First-principles data

At the r²SCAN level, cubic Ba$_{2}$ScAuS$_{6}$ (Fm$\bar{3}$m, cubic) shows a volume of 23.9 Å³ per atom.

At the r2SCAN+rVV10 level, orthorhombic In$_{3}$NbP$_{2}$Cl$_{2}$ (Fmm2, orthorhombic) shows a volume of 24.5 Å³ per atom.

Measurements on C4H6O2 (P21/c) at ambient pressure find a volume of 8.96 Å³/atom (180 K, diffraction). According to rVV10, monoclinic C$_{4}$H$_{6}$O$_{2}$ (P2$_{1}$/c, monoclinic) (pressure: 3 GPa) has a volume of 7.3 Å³ per atom.

In the lab, AgGaS2 (I-42d) shows a volume of 21.30 Å³/atom (diffraction). According to r²SCAN, chalcopyrite silver gallium sulfide (I$\bar{4}$2d, tetragonal) has a volume of 21.5 Å³ per atom.

At the MACE-MPA-0 (machine-learned potential) level, orthorhombic CsNaPdSe$_{2}$ (Imm2, orthorhombic) shows a volume of 30.3 Å³ per atom.

According to HSE06, monoclinic CaCdNb$_{4}$O$_{12}$ (C2/m, monoclinic) (uniaxial [010] strain of -0.5%) has a volume of 13.0 Å³ per atom.

According to PBEsol, tetragonal ordered Ba$_{0.5}$Sr$_{0.5}$MgSi (P4mm, tetragonal) (uniaxial [100] strain of -1.2%) has a volume of 26.1 Å³ per atom.

At the GFN1-xTB (tight binding) level, TiMo2TaS8 (P-6m2) (+1.6% uniaxial strain along [1-100]) (remark: doubtful: it relaxed to a cell whose proportions differ from the given one's by over 8%) shows a volume of 17.6 Å³ per atom.

According to HSE06, tetragonal Al$_{3}$Mo$_{2}$Cu (P4/mmm, tetragonal) has a volume of 14.9 Å³ per atom.

According to BLYP+U, HoSb2O4Cl (P4/mmm) has a volume of 17.1 Å³ per atom.

At the rMS-RPBEl level, hexagonal barium titanium selenide shows a volume of 27.1 Å³ per atom.

According to SOGGA, tetragonal Ti$_{3}$Pd$_{5}$ (P4/mmm, tetragonal) (uniaxial [100] strain of +1.2%) has a volume of 14.9 Å³ per atom.

According to SevenNet-l3i5 (machine-learned potential), tetragonal TiTa$_{2}$Al$_{2}$ (P4/mbm, tetragonal) has a volume of 17.1 Å³ per atom.

According to rVV10, bromoform (CHBr$_{3}$) (P6$_{3}$, hexagonal) has a volume of 23.2 Å³ per atom.

At the r2SCAN+rVV10 level, triclinic RuTeCl (P$\bar{1}$, triclinic) (P$\bar{1}$ ordering, 54% unlike pairs) shows a volume of 22.8 Å³ per atom.

At the r²SCAN level, Rh8Au (I4/mmm) shows a volume of 14.2 Å³ per atom.

At the HSE06 level, BaCu2Ge (P63/mmc) shows a volume of 22.5 Å³ per atom.

As measured, unstrained Bi2O3 (P21/c) has a volume of 16.47 Å³/atom (diffraction). According to r²SCAN, α-bismuth oxide (P2$_{1}$/c, monoclinic) (uniaxial [100] strain of -1%) has a volume of 16.6 Å³ per atom.

At the GAM level, GaBiTe2 (R-3m) shows a volume of 36.4 Å³ per atom.

At the vdW-DF level, orthorhombic copper zinc germanium sulfide (Pmn2$_{1}$, orthorhombic) (pressure: 12 GPa) shows a volume of 18.0 Å³ per atom.

At the r²SCAN level, orthorhombic NbRuO$_{4}$ (Cmmm, orthorhombic) shows a volume of 11.2 Å³ per atom.

As measured, unstrained InSb (F-43m) has a volume of 34.12 Å³/atom (diffraction). At the r²SCAN level, indium antimonide (-1.6% (110) biaxial strain) shows a volume of 34.5 Å³ per atom.

At the PBEsol+D3 level, trigonal InSnO$_{3}$ (P$\bar{3}$1m, trigonal) shows a volume of 17.2 Å³ per atom.

As measured, Sr3SiO (Pnma) has a volume of 25.54 Å³/atom (diffraction). According to MACE-MPA-0 (machine-learned potential), Sr3SiO (Pnma) has a volume of 25.6 Å³ per atom.

At the r2SCAN+rVV10 level, monoclinic Sr$_{2}$Pd$_{2}$TeSeO$_{12}$ (C2, monoclinic) shows a volume of 13.4 Å³ per atom.

According to r²SCAN, tetragonal TaTiVMo$_{5}$ (I4mm, tetragonal) has a volume of 15.5 Å³ per atom.

According to HSE06, monoclinic Li$_{2}$CrBr$_{4}$ (C2/m, monoclinic) has a volume of 24.1 Å³ per atom.

At the PET-OMat-S (machine-learned potential) level, tetragonal Au$_{8}$Ag (I4/mmm, tetragonal) shows a volume of 18.0 Å³ per atom.

At the PET-OMat-S (machine-learned potential) level, orthorhombic ScSiGe (Cmcm, orthorhombic) shows a volume of 17.8 Å³ per atom.

According to rev-vdW-DF2, rhombohedral As$_{10}$Te$_{3}$ (R$\bar{3}$m, rhombohedral) (pressure: 6 GPa) has a volume of 21.8 Å³ per atom.

According to OFR2, orthorhombic ordered Zr$_{0.5}$Ti$_{2.5}$N$_{4}$ (Cmmm, orthorhombic) has a volume of 10.6 Å³ per atom.

According to PBEsol+U, delafossite PdCoO$_{2}$ (uniaxial [0001] strain of -2%) has a volume of 10.0 Å³ per atom.